Al$_2$PAs in R3m, (11$\bar{2}$0) face, 17.9 Å thick film | hybrid DFT (HSE06) | computed energy band gap 1.69 eV
rutile tin dioxide in P4$_2$/mnm | PBE0@PBE | computed energy band gap 3.54 eV; vs experiment: band gap = 3.6 eV (300 K, optical)
In$_3$Al$_2$AsSb$_4$ in R3m, (11$\bar{2}$0) face, 4.4 Å thick film | DFT (PBEsol) | computed energy band gap 1.28 eV
GeSi$_2$ in P3m1, (11$\bar{2}$0) face, hydrogen-terminated film, 7.8 Å thick | r²SCAN+rVV10 | computed energy band gap 1.42 eV
NaAgClBr in R3m, (11$\bar{2}$0) face, 8.1 Å thick film | DFT-LDA | computed energy band gap 2.44 eV
Ag$_2$PdSn in Pmmn, (001) face, 10.3 Å thick film | DFT (PBE) | computed energy band gap 0.00 eV
ZnHgTe$_2$ in R3m, (11$\bar{2}$0) face, 9.1 Å thick film | DFT (PBE) | computed energy band gap 1.03 eV
cadmium chloride in R$\bar{3}$m, sheet, 1 monolayer | r²SCAN+D3(BJ) | computed energy band gap 4.60 eV; vs experiment: bulk CdCl2 (R-3m): band gap = 6.4 eV (single crystal, near-normal-incidence reflectance)
Pb$_5$S$_4$Se in P$\bar{1}$ | DFT (r2SCAN) | computed energy band gap 0.76 eV
AlIn3AsSb3 in Amm2 | DFT (PBEsol) | computed energy band gap 0.00 eV
AlGaO$_3$ in R$\bar{3}$, (0001) face, 17.7 Å thick film | DFT-LDA | computed energy band gap 3.73 eV; vs experiment: AlGaO3 (alloy, R-3c): band gap = 6.45 eV (film, XPS energy-loss onset)
In$_3$P$_2$Sb in I$\bar{4}$m2, (100) face, 8.6 Å thick film | HSE06+D3(BJ) | computed energy band gap 1.41 eV
TiO2 in Pnma, (001) surface, 13.5 Å film | DFT (PBEsol) | computed energy band gap 2.66 eV; vs experiment: bulk TiO2 (phase not stated): band gap = 3.2 eV (bulk)
CrIr3Si4 in R3 | DFT (r2SCAN) | computed energy band gap 0.00 eV
Bi$_4$Sb$_2$Te$_9$ in C2/m | hybrid DFT (HSE06) | computed energy band gap 0.69 eV
boron nitride in Fmm2, sheet, 5-layer slab | PBE0@PBE | computed energy band gap 5.66 eV; vs experiment: BN (hexagonal, P63/mmc): band gap = 5.9 eV (monolayer, 298 K, approximate value)
stishovite (silica) in P4$_2$/mnm, (001) face, 9.4 Å thick film | PBEsol+D3 | computed energy band gap 2.39 eV; vs experiment: bulk SiO2 (P42/mnm): optical gap = 8.75 eV (single crystal, 290 K, optical absorption threshold)
Ge$_4$Se$_3$Te in Cmc2$_1$ | LAK | computed energy band gap 0.73 eV
ZrTiSi$_2$ in Pmc2$_1$, (010) face, 10.4 Å thick film | DFT (PBEsol) | computed energy band gap 0.00 eV
zirconium disulfide in P6$_3$/mmc, sheet, 2-layer slab | DFT-LDA | computed energy band gap 0.46 eV; vs experiment: bulk ZrS2 (P-3m1): band gap = 1.82 eV
AlGa$_3$Te$_2$Se$_2$, sheet | PBE0@PBE | computed energy band gap 2.88 eV
barium aluminum tantalate in P4/mmm | PBE0@PBE | computed energy band gap 3.52 eV
calcium chloride in Fm$\bar{3}$m, (111) face, 11.5 Å thick film | HSE06@PBE | computed energy band gap 6.48 eV; vs experiment: bulk CaCl2 (Pnnm): band gap = 10.5 eV (single crystal, XPS and quantum yield)
Bi2BrICl4, sheet | PBE+D3(BJ) | computed energy band gap 3.08 eV